First-principles data

compound	symmetry	case	method	result	experiment
alpha-cristobalite silica	P4₁2₁2	uniaxially strained by +1% along [001]	DFT-r2SCAN	cell volume per atom 15 Å3/atom	unstrained SiO2 (P41212): volume = 14.36 Å³/atom (301 K, diffraction)
Pd4S	P-421c	+2.4% uniaxial strain along [100]	AM05	electronic density of states near the Fermi level (within about 0.2 eV) 0.548 states/eV per atom	-
orthorhombic ThTeF₂	Pmmn	-	DFT-PBEsol	lowest zone-centre optic mode frequency (negative when imaginary) 65.41 cm^-1	-
tetragonal Y₂AsN	P4/mmm	under 2.5 GPa pressure	DFT-r2SCAN	calculated E_gap 0.0 eV	-
orthorhombic Sc₈In₂AlGa	Imm2	-	LAK	electronic density of states near the Fermi level (within about 0.4 eV) 1.024 states/eV per atom	-
rhombohedral YSbO₃	R3m	-	MACE-MPA-0 (machine-learned potential)	θD^el 303.8 K	-
hexagonal K₂Be₂PAs	P6̄m2	-	mTASK	harmonic average of the effective mass of holes over crystal directions 0.364 m_0	-
vanadium aluminum carbide MAX phase	-	-1.5% biaxial strain in (101̄0), no Poisson relaxation	DFT-r2SCAN	average nearest-neighbor distance 2.165 Å; shortest V nearest-neighbour distance 1.994 Å; maximum first-shell bond length around vanadium 2.005 Å	-
AlNbO4	Cmmm	-	SCAN+rVV10	cell volume per atom 10 Å3/atom	-
tetragonal CoPt₂Pd₂	I4mm	using the CoPt₂Ni₂ cell parameters	DFT (LDA)	net magnetic moment μ 0.4 Bohr magnetons per atom	-
hexagonal HfAgGa	P6̄m2	-	mBEEF	cell volume per atom 17 Å3/atom	-
rhombohedral Pd₄Mo	R3̄m	using the Ta₄Mo cell parameters	DFT-PBEsol	electronic density of states near the Fermi level (within about 0.2 eV) 0.902 states/eV per atom; direction-averaged ωp 3.278 eV; Drude ħω_p (ab-plane component) 3.462 eV; unscreened plasma frequency along c 2.875 eV; product of resistivity and electron mean free path, averaged over directions 15.34 10⁻¹⁶ Ω m²; bulk resistivity × MFP, basal plane 13.71 10⁻¹⁶ Ω m²	-